Calculated properties

Crystal; Symmetry; Case; Theory; Remark; Result; measured
C15 NbCo2; Fd-3m; Zr substituting for Co, 25% Zr; HSE12s; -; density of states within about 0.4 eV of the Fermi energy 0.567 states/eV per atom; -
IrHf₄As; P4/mcc; -; optPBE-vdW; -; density of states within about 0.4 eV of the Fermi energy 0.845 states/eV per atom; -
Zr₈C₃N₂; C2/m; phosphorus atom occupying a carbon lattice site (site 2 of 2), substitution level 1/6; HSE12s; -; density of states within about 0.4 eV of the Fermi energy 0.377 states/eV per atom; -
AlNi₆Mo; P4/mmm; neutral antisite molybdenum on the aluminum sublattice, 32-atom host supercell; BEEF-vdW; -; density of states within about 0.4 eV of the Fermi energy 1.005 states/eV per atom; -
Ir₃Ca₂Si; R3̄m; neutral iridium vacancy, 24-atom host supercell; vdW-DF; -; density of states within about 0.4 eV of the Fermi energy 0.546 states/eV per atom; -
VMnCsCl₆; P312; neutral vanadium self-interstitial, 27-atom host supercell; DFT-HSE06; -; "density of states within about 0.4 eV of the Fermi energy 0.156 states/eV per atom; spin polarisation in the vicinity of the Fermi level 100 %; total magnetic moment per cell 26 Bohr magnetons; largest local magnetic moment (spin contribution) 4.583 Bohr magnetons"; -
Al₅CuHf; P4/mmm; neutral hafnium vacancy, 28-atom host supercell; optB88-vdW; -; density of states within about 0.4 eV of the Fermi energy 0.383 states/eV per atom; -
Cu₂YCa₂; P4/mbm; -; DFT-HSE06; -; density of states within about 0.4 eV of the Fermi energy 0.566 states/eV per atom; -
Ba5V5O14; P-3m1; P substituting for V (site 2 of 3), 1 in 5; HSEsol; -; "density of states within about 0.4 eV of the Fermi energy 0.001 states/eV per atom; total magnetic moment per cell 5 Bohr magnetons; largest local magnetic moment (spin contribution) 2.057 Bohr magnetons"; -
Ag₅CaF₈; I4̄; oxygen atom occupying a fluorine lattice site (2-fold site), substitution level 1/16; DFT (LDA); -; density of states within about 0.4 eV of the Fermi energy 0.382 states/eV per atom; -
SrMg2InGe; I4mm; Pb substituting for Mg, 1 in 10; HLE17; -; density of states within about 0.4 eV of the Fermi energy 0.356 states/eV per atom; -
Sc5N4; R-3m; -; LAK; -; density of states within about 0.4 eV of the Fermi energy 0.350 states/eV per atom; -
Rh₇Sc₃P₄; C2/m; neutral scandium vacancy (14-fold site), 28-atom host supercell; DFT-r2SCAN; -; density of states within about 0.4 eV of the Fermi energy 0.479 states/eV per atom; -
Zr₃S₄Te₂; P3m1; -; HSE06+D3(BJ); -; density of states within about 0.4 eV of the Fermi energy 0.176 states/eV per atom; -
Ni₃Ru₅; P3m1; copper atom occupying a ruthenium lattice site (site 2 of 5), doped with 5% copper; r2SCAN-L; doubtful: the cells may be in different spin or electronic states, so their differences needn't come from the stated change; density of states within about 0.4 eV of the Fermi energy 1.239 states/eV per atom; -
rock-salt HfN; Fm-3m; Pt substituting for Hf, 1 in 16; DFT-r2SCAN; -; density of states within about 0.4 eV of the Fermi energy 0.282 states/eV per atom; -
Cu3AsS4; P-43m; Sn substituting for Cu, 1 in 12; PBEsol+D3; -; density of states within about 0.4 eV of the Fermi energy 0.401 states/eV per atom; -
Cu₂Mg₂Ca; I4/mmm; neutral copper self-interstitial, 25-atom host supercell; DFT-PBEsol; -; density of states within about 0.4 eV of the Fermi energy 0.469 states/eV per atom; -
PtRuHfSi₂; I4̄m2; cobalt atom occupying a platinum lattice site, substitution level 1/5; vdW-DF3-opt1; -; density of states within about 0.4 eV of the Fermi energy 0.385 states/eV per atom; -
γ2-Mn5Al8; R3m; Pd substituting for Mn (next to 6 Al and 6 Mn), 1 in 10; DFT-r2SCAN; -; "density of states within about 0.4 eV of the Fermi energy 0.482 states/eV per atom; spin polarisation in the vicinity of the Fermi level -28.06 %; total magnetic moment per cell 26.66 Bohr magnetons; largest local magnetic moment (spin contribution) 3.598 Bohr magnetons"; -
Cu₃Fe₄LaO₁₂; Im3̄; -; DFT-r2SCAN; doubtful; "density of states within about 0.4 eV of the Fermi energy 0.223 states/eV per atom; spin polarisation in the vicinity of the Fermi level 35.11 %; largest local magnetic moment (spin contribution) 3.483 Bohr magnetons"; ordered moment = 4.03 μB (for Fe, 50 K, neutron powder diffraction)
Zr2WMoS8; Pm; -; DFT-r2SCAN; -; density of states within about 0.4 eV of the Fermi energy 0.517 states/eV per atom; -
Al₆Ga₂Sr; P4/mmm; silicon atom occupying an aluminum lattice site (site 2 of 3), substitution level 1/24; HISS+SOC; -; density of states within about 0.4 eV of the Fermi energy 0.354 states/eV per atom; -
Al₂MoNb₃C₂; P3m1; -; rev-vdW-DF2; -; density of states within about 0.4 eV of the Fermi energy 0.400 states/eV per atom; -
W₃NbS₆Se₂; Imm2; neutral tungsten vacancy (next to 3 S and 3 Se), 24-atom host supercell; v2-sregTM; -; density of states within about 0.4 eV of the Fermi energy 0.378 states/eV per atom; -
ordered Sn₀.₃₇₅Si₀.₆₂₅; P3m1; neutral tin vacancy (next to 1 Si and 3 Sn), 32-atom host supercell; DFT (LDA); -; density of states within about 0.4 eV of the Fermi energy 0.245 states/eV per atom; -
ordered InP₀.₂₅Sb₀.₇₅; Cm; -; DFT-PBEsol; -; density of states within about 0.4 eV of the Fermi energy 0.069 states/eV per atom; -
Mg2LaAg; F-43m; -; DFT-r2SCAN; -; density of states within about 0.4 eV of the Fermi energy 0.582 states/eV per atom; -
BiPd₅As; P4/mmm; neutral antisite arsenic on the bismuth sublattice, 28-atom host supercell; DFT-HSE06; -; density of states within about 0.4 eV of the Fermi energy 0.424 states/eV per atom; -
Pd₃RhCa₄; P4/mmm; neutral calcium vacancy, 32-atom host supercell; v2-sregTM; -; density of states within about 0.4 eV of the Fermi energy 0.413 states/eV per atom; -
Mo₆VTa; P4/mmm; scandium atom occupying a tantalum lattice site, substitution level 1/4; DFT-r2SCAN; -; density of states within about 0.4 eV of the Fermi energy 0.561 states/eV per atom; -
LaMgSi₂; I4₁/amd; neutral antisite magnesium on the silicon sublattice (3-fold site), 32-atom host supercell; DFT-r2SCAN; -; density of states within about 0.4 eV of the Fermi energy 0.237 states/eV per atom; -